Simulation summary

LaB6 (Pm-3m) (at 7.5 GPa) was studied in DFT-PBEsol, where its lattice constant a equals 4.078 Å, its density equals 4.990 g/cm³, its mean distance to the nearest neighbour equals 1.820 Å, its shortest distance from La to its first shell of neighbours equals 2.996 Å, its longest distance from La to its first shell of neighbours equals 2.996 Å and its change in volume equals -3.795 %. When LaB6 (CaB6 type (D21), Pm-3m) at ambient pressure is measured, a = 4.16 Å. When LaB6 (Pm-3m) at ambient pressure is measured, the density is 4.73 g/cm³.
Within DFT (LDA), Ge$_2$InSbTe$_5$ (P$\bar{3}$m1, No. 164) is found to have a density of states within about 0.4 eV of the Fermi level of 0.239 states/eV per atom.
Within MEAM (force field), D022 VNi$_3$ (at 3 GPa) is found to have a volume of 12 Å³ per atom. In the lab, VNi3 (I4/mmm) at ambient pressure shows a volume of 11.14 Å³/atom (diffraction).
Within WC, ZnTe (P63/mmc) (at 1 GPa) is found to have a density of states within about 0.2 eV of the Fermi level of 0.275 states/eV per atom and a mean Fermi velocity of 5.845 10⁵ m/s.
w-boron nitride (P6$_3$mc, No. 186) (+0.5% biaxial strain in the (10-10) plane) was studied in DFT-PBEsol (remark: without LO-TO splitting), where its top optical phonon equals 1110 cm⁻¹. When unstrained BN (hexagonal layered (h-BN), P63/mmc) is measured, the highest zone-centre phonon is 1365 cm⁻¹ (powder, Raman spectroscopy).
A two-dimensional crystal of Hf$_2$ZrS$_6$ was studied in rev-vdW-DF2 (remark: doubtful), where its mean electron mass equals 0.45 electron masses.
Within DFT-r2SCAN, SnSi$_3$CGe$_3$ (R3m, No. 160) is found to have a lattice constant a of 7.580 Å, a lattice constant c of 9.442 Å, a density of 4.590 g/cm³ and a mean distance to the nearest neighbour of 2.189 Å.
Within DFT-r2SCAN, Rb$_2$Au$_2$I$_5$Cl (Cm, No. 8) (-1% biaxial strain in the (100) plane) is found to have a volume of 39 Å³ per atom.
Within PET-OMat-S (machine-learned potential), schreibersite (triiron phosphide) (-0.5% uniaxial strain along [001]) is found to have a volume of 11 Å³ per atom.
Na$_3$AsSe$_3$ (P2$_1$3, No. 198) was studied in PET-OMAD-S (machine-learned potential), where its volume equals 25 Å³ per atom.
CaPbRu$_2$O$_6$ (P4/mmm, No. 123) was studied in MACE-MPA-0 (machine-learned potential), where its shear modulus (Hill average) equals 45.01 GPa, its Young's modulus (Hill average) equals 124.1 GPa, its elastic constant C11 equals 218.9 GPa, its elastic constant C12 equals 147.1 GPa, its elastic constant C13 equals 144.0 GPa and its elastic constant C33 equals 225.4 GPa.
ordered Sn$_{0.5}$Ge$_{0.5}$ (I$\bar{4}$m2, No. 119) (+1.2% uniaxial strain along [110]) was studied in revPBE, where its density of states within about 0.2 eV of the Fermi level equals 0.461 states/eV per atom and its mean Fermi velocity equals 12.06 10⁵ m/s.
Within DFT-PBEsol, a two-dimensional crystal of KBiCl$_4$ (on the lattice of AgBiCl4) is found to have a mean distance to the nearest neighbour of 2.732 Å, a height between the outermost atoms of 3.292 Å and a mean distance from the K site to its 6 nearest neighbours of 2.966 Å.
Within DFT-PBE, Li$_3$Te$_4$TaO$_{12}$ (P1, No. 1) is found to have a lattice constant a of 5.674 Å, a lattice constant b of 6.574 Å, a lattice constant c of 8.000 Å, a density of 5.119 g/cm³, a mean distance to the nearest neighbour of 1.913 Å and a shortest distance from Li to its first shell of neighbours of 1.894 Å.
HfPtSi (Pnma, No. 62) was studied in DFT-PBE, where its density equals 13.62 g/cm³, its mean distance to the nearest neighbour equals 2.574 Å, its lattice constant a equals 6.601 Å, its lattice constant b equals 3.911 Å, its lattice constant c equals 7.586 Å and its mean distance from the Pt site to its 6 nearest neighbours equals 2.648 Å. In the lab, HfPtSi (Pnma) shows a = 6.549, b = 3.883, c = 7.506 Å (powder XRD, on the paper's own axes).
Cd$_2$AsCl (P3m1, No. 156) was studied in PW91, where its energy of formation equals -0.4 eV per atom.
ordered Ta$_{0.25}$Nb$_{0.75}$N (R$\bar{3}$m, No. 166) (at 3 GPa) was studied in DFT-r2SCAN, where its volume equals 11 Å³ per atom.
Within DFT-PBE, B$_3$NP$_2$ (P3m1, No. 156) (-0.75% uniaxial strain along [11-20]) is found to have a hole mass (harmonic mean over directions) of 0.348 m_e, an energy relative to the unstrained cell of 0.560 meV/atom and a uniaxial stress, positive in tension of -2.343 GPa.
Within DFT-HSE06, Ga$_3$PAs$_2$ (P3m1, No. 156) is found to have a theoretical band gap of 1.4 eV.
Within vdW-DF-C09, K2AgF4 (I4/mmm) (+0.75% biaxial strain in the (110) plane) is found to have a density of states within about 0.2 eV of the Fermi level of 0.391 states/eV per atom, an energy relative to the unstrained cell of 0.304 meV/atom and a mean in-plane stress, positive in tension of 0.398 GPa.
ordered Ge$_{0.1875}$Si$_{0.8125}$ (Cm, No. 8) (+2% uniaxial strain along [100]) was studied in GFN1-xTB (tight binding), where its mean electron mass equals 0.36 electron masses.
Within MACE-MPA-0+D3(BJ) (machine-learned potential), AsTaO4 (Cmmm) (started as Cmmm) is found to have an energy of formation of -2.2 eV per atom.
HgBa2CoO4 (P4/mmm) was studied in SevenNet-l3i5 (machine-learned potential) (remark: doubtful: it relaxed to a cell whose proportions differ from the given one's by over 8%), where its elastic constant C44 equals 17.35 GPa, its Poisson's ratio (Hill average) equals 0.320, its longitudinal speed of sound in a polycrystal equals 3.848 km/s, its transverse speed of sound in a polycrystal equals 1.980 km/s and its elastic Debye temperature equals 246.4 K.
spinel cobalt chromite was studied in HSEsol, where its largest spin moment on one atom equals 2.454 μB.
Fe$_{12}$Pt$_3$Pd (I4/mmm, No. 139) (+2% uniaxial strain along [001]) was studied in DFT-PBEsol, where its mean transverse strain equals -0.823 %.
In3AlO6 (R3) (+3.6% shear strain between [1-100] and [0001]) was studied in PBE0@PBE, where its theoretical smallest direct gap equals 3.845 eV.
Within DFT (LDA), Ge2S3Se (P3m1) (remark: doubtful: it includes the strain energy of another functional's geometry) is found to have an energy of formation of -0.3 eV per atom.
Within DFT-PBEsol, CsCdP$_3$O$_6$ (R3, No. 146) is found to have a bulk modulus of 40 GPa.
HfSi$_3$C$_4$ (P3m1, No. 156) was studied in revPBE, where its hole mass (harmonic mean over directions) equals 2.173 m_e.
Within DFT-r2SCAN, Hf5NbC6 (C2/m) (+1% biaxial strain in the (001) plane) is found to have a lattice constant a of 17.09 Å, a lattice constant b of 3.288 Å, a lattice constant c of 5.621 Å, a density of 11.81 g/cm³, a mean distance to the nearest neighbour of 2.300 Å and a shortest distance from C to its first shell of neighbours of 2.279 Å.
Within SevenNet-l3i5 (machine-learned potential), PbSi$_4$C$_5$ (I$\bar{4}$, No. 82) is found to have a lowest optical phonon at the zone centre (negative if imaginary) of 162.1 cm⁻¹.
A two-dimensional crystal of Sb$_2$Se$_3$ (antimony triselenide) (+2% uniaxial strain along a shortest lattice vector) was studied in PET-MAD-S 1.6+D3(BJ) (machine-learned potential), where its energy relative to the unstrained cell equals 1.917 meV/atom and its uniaxial stress, positive in tension equals 0.812 N/m.